Hf2CrMn3 (space group R-3m), -0.75% uniaxial strain along [1-100]; PBEsol; mean atomic volume 13.8 Å^3/atom
Sr2GaTaO6 (strontium gallium tantalate) (space group I4/m); PBEsol; mean atomic volume 12.2 Å^3/atom [experimental value: volume = 12.27 Å³/atom (298 K, diffraction)]
MoVS4 (space group P2/m); vdW-DF-C09; mean atomic volume 16.7 Å^3/atom
Y3Ru2In (space group P4/mmm), biaxially strained by -1% in the (110) plane; HSE06; mean atomic volume 21.6 Å^3/atom
roquesite (copper indium sulfide), biaxially strained by +1.5% in the (001) plane; PBEsol; mean atomic volume 20.9 Å^3/atom [experimental value: unstrained CuInS2 (I-42d): volume = 21.20 Å³/atom (diffraction)]
ordered Mg0.25Cd0.75O (space group P-43m); HISS; mean atomic volume 14.8 Å^3/atom
CrVO4-type InPO4 (space group Cmcm); HSE06; mean atomic volume 12.3 Å^3/atom [experimental value: volume = 11.75 Å³/atom (diffraction)]
AlBNP (space group Pmc21), +3% biaxial strain in the (100) plane; r2SCAN; mean atomic volume 12.1 Å^3/atom
Cu2SbTe (space group Amm2); MACE-MPA-0 (machine-learned potential); mean atomic volume 21.7 Å^3/atom
MgCdSTe (space group R3m); BEEF-vdW; mean atomic volume 29.9 Å^3/atom
rock salt chromium monocarbide; optB88-vdW; mean atomic volume 8.7 Å^3/atom
Co2FeGa (space group P4/mmm); HSE06; mean atomic volume 12.0 Å^3/atom [experimental value: Co2FeGa (Fm-3m): volume = 11.80 Å³/atom (diffraction)]